Simulation summary

SrCaNI (space group P-6m2, hexagonal), ordered P3m1 structure with 100% unlike-atom pairs by DFT-r2SCAN => V/N 24.9 A^3/atom
TiNbSi4 (space group C2/m, monoclinic) by MACE-MPA-0 (machine-learned potential) => V/N 14.6 A^3/atom
Lu6Se5 (space group C2/m), +0.8% biaxial strain in the (001) plane by PET-OMat-S (machine-learned potential) => V/N 23.8 A^3/atom
Nb4Ru4CN3 (space group I4mm) by DFT-r2SCAN => V/N 12.0 A^3/atom
Sn3PbTe4 (space group Pm-3m, cubic) by MS1 => V/N 32.1 A^3/atom
Ba4Hf3TiO12 (space group Amm2) by SevenNet-l3i5 (machine-learned potential) => V/N 14.6 A^3/atom
SrCaAu2In8 (space group Pmm2, orthorhombic) by DFT-r2SCAN => V/N 25.7 A^3/atom
MgHgZn2TeSe3 (space group Cm), +1.5% biaxial strain in the (001) plane by DFT-HSE06 => V/N 27.1 A^3/atom
Cu2ZnGeTe4 (space group I-4), at 3 GPa by vdW-DF2 => V/N 29.0 A^3/atom
PbGe14Si (space group P3m1, trigonal), external pressure of 1 GPa by GFN1-xTB (tight binding) => V/N 24.7 A^3/atom
MnCu3Fe6Al6 (space group C2, monoclinic) by PET-OMat-S (machine-learned potential) => V/N 12.1 A^3/atom
AuCu3-type UAl3, uniaxial [001] strain of +2.25% by DFT-HSE06 (remark: not the ground state) => V/N 20.2 A^3/atom; vs lab value: unstrained UAl3 (Pm-3m): volume = 19.23 Å³/atom (diffraction)
In7Te (space group Fm-3m, cubic), uniaxial [110] strain of +0.75% by DFT-r2SCAN (remark: doubtful: the k-mesh, or the interpolation on it, may be too coarse) => V/N 27.8 A^3/atom
Ta2Ag2C (space group R-3m, rhombohedral) by BEEF-vdW => V/N 16.0 A^3/atom
MoZn (space group I4/mmm, tetragonal) by DFT-PBEsol => V/N 14.6 A^3/atom
Y2S2Te (space group Immm) by DFT (LDA) => V/N 28.2 A^3/atom
TaTiCo6 (space group Pmm2, orthorhombic), +1% equibiaxial strain in (001) by DFT-r2SCAN (remark: doubtful) => V/N 12.2 A^3/atom
AuCu3Sn4 (space group C2/m), -0.8% biaxial strain in the (100) plane by PET-MAD-S 1.6 (machine-learned potential) => V/N 19.6 A^3/atom
CaLa2ZrO6 (space group R3, rhombohedral) by GAM => V/N 15.6 A^3/atom
CdZn3Se3Te (space group R3m, rhombohedral) by Stillinger-Weber (force field) => V/N 25.3 A^3/atom
ZnTe (space group P6_3mc, hexagonal) by DFT-r2SCAN => V/N 28.6 A^3/atom; vs lab value: ZnTe (F-43m): volume = 28.22 Å³/atom (diffraction)
BeO (space group P4_2/mnm, tetragonal) by Tersoff (force field) (remark: doubtful: the cell isn't fully relaxed) => V/N 7.9 A^3/atom; vs lab value: volume = 6.97 Å³/atom (diffraction)
Co2Cu2In2BiSb (space group P1, triclinic), ordered P1 structure with 50% unlike-atom pairs by DFT-r2SCAN => V/N 17.2 A^3/atom
Nb5Pb (space group Cmmm, orthorhombic) by DFT-PBEsol => V/N 18.3 A^3/atom